Calculated properties

defect chalcopyrite cadmium indium telluride (I-4) by PET-MAD-S 1.6 (machine-learned potential) -> volume 36.2 Å³ per atom [measured: volume = 34.10 Å³/atom (diffraction)]
Hf1 S8 W3 (P-6m2) by vdW-DF-cx -> density of states within about 0.4 eV of the Fermi level 0.099 states/eV per atom
Cr1 O6 W1 (P4/mmm) by r²SCAN -> net magnetic moment 0.02 μB per atom
Al2 Na1 Zn2 (I4/mmm) by optB88-vdW -> density of states within about 0.2 eV of the Fermi level 0.370 states/eV per atom
tetragonal germania, at 6 GPa by PBEsol+D3(BJ) -> lowest optical phonon at the zone centre (negative if imaginary) 120.3 cm⁻¹
ZrReSi (P-62m), at 3 GPa by GGA-PBE -> calculated band gap 0.00 eV
Ba5 In4 S7 Te4 (Imm2), -1% biaxial strain in the (001) plane by GGA-PBEsol -> calculated smallest direct gap 1.343 eV [measured: unstrained Ba5 In4 S7 Te4 (Imm2): band gap = 2.13 eV (optical absorption edge)]
NdBO3 (neodymium orthoborate) (Pnma), at 3 GPa by GGA-PBEsol -> lattice constant a 5.562 Å, lattice constant b 4.997 Å, lattice constant c 7.985 Å, density 6.076 g/cm³, mean distance to the nearest neighbour 1.566 Å, mean distance from the Nd site to its 9 nearest neighbours 2.498 Å [measured: NdBO3 (Pnma): a = 5.735, b = 5.056, c = 8.092 Å (diffraction, on the paper's own axes)]
Cd2 Mn1 Te3 (Cm), +2% uniaxial strain along [010] by GGA-PBEsol -> net magnetic moment 0.00 μB per atom
Cr2 F9 Rb3 (P6_3/mmc) by PBE+U -> volume 17.5 Å³ per atom
C1 Hf1 N3 Zr3 (R3m), +1.5% uniaxial strain along [1-100], other dimensions held by r²SCAN -> density of states within about 0.2 eV of the Fermi level 0.304 states/eV per atom, energy relative to the unstrained cell 3.809 meV/atom, uniaxial stress, positive in tension 6.787 GPa
NiPS3 (nickel phosphorus trisulfide) (C2/m) by rev-vdW-DF2 -> calculated smallest direct gap 0.616 eV [measured: band gap = 1.6 eV (monoclinic, approximate)]
Bi2SbTe2S (P-3m1) by DFT-LDA -> calculated band gap 0.00 eV
C6 Mo3 Nb1 W2 (P3m1), +3% uniaxial strain along [11-20] by r²SCAN -> volume 10.8 Å³ per atom
ordered Cd0.25Zn0.75S (Cm), at 12 GPa by HSE06@PBE -> calculated smallest direct gap 3.244 eV [measured: Cd0.25Zn0.75S (alloy, P63mc): band gap = 3.2 eV (film, optical absorption)]
Al2 Rh1 Ru1 (P4/mmm) by GGA-PBEsol -> density of states within about 0.2 eV of the Fermi level 0.405 states/eV per atom, mean Fermi velocity 5.773 10⁵ m/s
Ge1 Li3 (Fm-3m) by r2SCAN+D3(BJ) -> volume 14.5 Å³ per atom
Al8 La2 Ru1 (P4/mmm) by MACE-MPA-0 (machine-learned potential) -> shear modulus (Hill average) 58.76 GPa, Young's modulus (Hill average) 141.6 GPa, elastic constant C11 162.0 GPa, elastic constant C12 36.94 GPa, elastic constant C13 43.81 GPa, elastic constant C33 146.4 GPa
Mn6InGaN2 (P4/mmm), -4.5% biaxial strain in the (001) plane by GGA-PBEsol -> strain normal to the (001) plane 3.872 %
Li3 S1 Te3 V1 (R3m) by SevenNet-l3i5 (machine-learned potential) -> lowest optical phonon at the zone centre (negative if imaginary) 12.31 cm⁻¹
ordered Na0.5Li0.5BO2 (I-4) by PBE+D3(BJ) (remark: doubtful: the cell isn't fully relaxed) -> volume 8.0 Å³ per atom
Ba1 Cl4 Ge1 (P4/nmm) by rev-vdW-DF2 -> volume 26.7 Å³ per atom
B2 N1 P1 (Pmm2) by rev-vdW-DF2 -> density 2.222 g/cm³, mean distance to the nearest neighbour 1.563 Å, lattice constant a 2.831 Å, lattice constant b 6.966 Å, lattice constant c 5.048 Å, mean distance from the P site to its 3 nearest neighbours 1.809 Å
Zn3S2Te (P3m1), -1% biaxial strain in the (0001) plane by DFT-LDA -> calculated band gap 0.18 eV